DFT results

formula; symmetry; system; observed; theory; remark; result
cubic HfSTe; F-43m; -; -; GGA-PBEsol; -; "longitudinal speed of sound in a polycrystal 3.064 km/s; transverse speed of sound in a polycrystal 1.665 km/s; elastic Debye temperature 185.1 K"
caesium silver antimony chloride double perovskite; -; +3.6% biaxial strain in the (111) plane; -; PBEsol+D3; -; hole mass (harmonic mean over directions) 0.427 m_e
hcp yttrium; -; at 3 GPa; -; GGA-PBEsol; -; "resistivity times mean free path, ρλ (in the basal plane) 12.58 10⁻¹⁶ Ω m²; resistivity times mean free path, ρλ (along c) 5.575 10⁻¹⁶ Ω m²"
BaAlGeH; P3m1; -1.6% uniaxial strain along [0001]; unstrained BaAlGeH (P3m1): volume 21.32 Å³/atom (300 K, diffraction); GGA-PBEsol; -; volume 20.5 Å³/atom
lonsdaleite elemental silicon; -; +1.5% uniaxial strain along [11-20], other dimensions held; -; MACE-MPA-0 (machine-learned potential); -; "energy relative to the unstrained cell 2.258 meV/atom; uniaxial stress, positive in tension 2.326 GPa"
rock-salt BaS; Fm-3m; +0.5% biaxial strain in the (001) plane; unstrained BaS (Fm-3m): volume 32.58 Å³/atom (diffraction); PET-OMAD-S (machine-learned potential); -; volume 32.2 Å³/atom
rhombohedral ordered In0.5Sc0.5N; R3m; -; -; GGA-PBEsol; doubtful; hole mass (harmonic mean over directions) 0.937 m_e
Ir (iridium); -; -1.5% biaxial strain in the (001) plane; unstrained Ir (Fm-3m): volume 14.15 Å³/atom (diffraction); r²SCAN; -; volume 13.9 Å³/atom
rock-salt scandium mononitride; Fm-3m; -; Debye temperature 721 K; PET-OMat-S (machine-learned potential); -; "longitudinal speed of sound in a polycrystal 9.698 km/s; transverse speed of sound in a polycrystal 5.993 km/s; elastic Debye temperature 871.1 K"
ZnO (zinc(II) oxide); -; +0.75% uniaxial strain along [0001]; -; vdW-DF-cx; -; "energy relative to the unstrained cell 0.247 meV/atom; uniaxial stress, positive in tension 1.065 GPa"
cubic AuZn; Pm-3m; on the lattice of CuZn; -; r²SCAN; -; "density of states within about 0.2 eV of the Fermi level 0.196 states/eV per atom; mean Fermi velocity 15.86 10⁵ m/s; Drude plasma energy (mean over directions) 10.54 eV; resistivity times mean free path, ρλ (mean over directions) 7.278 10⁻¹⁶ Ω m²"
trigonal BaAlSiH; P3m1; -; -; PET-OMAD-S (machine-learned potential); -; "elastic constant C44 41.26 GPa; highest zone-centre vibration of the computed cell 1211 cm⁻¹; Poisson's ratio (Hill average) 0.200; longitudinal speed of sound in a polycrystal 4.998 km/s; transverse speed of sound in a polycrystal 3.059 km/s; elastic Debye temperature 368.3 K"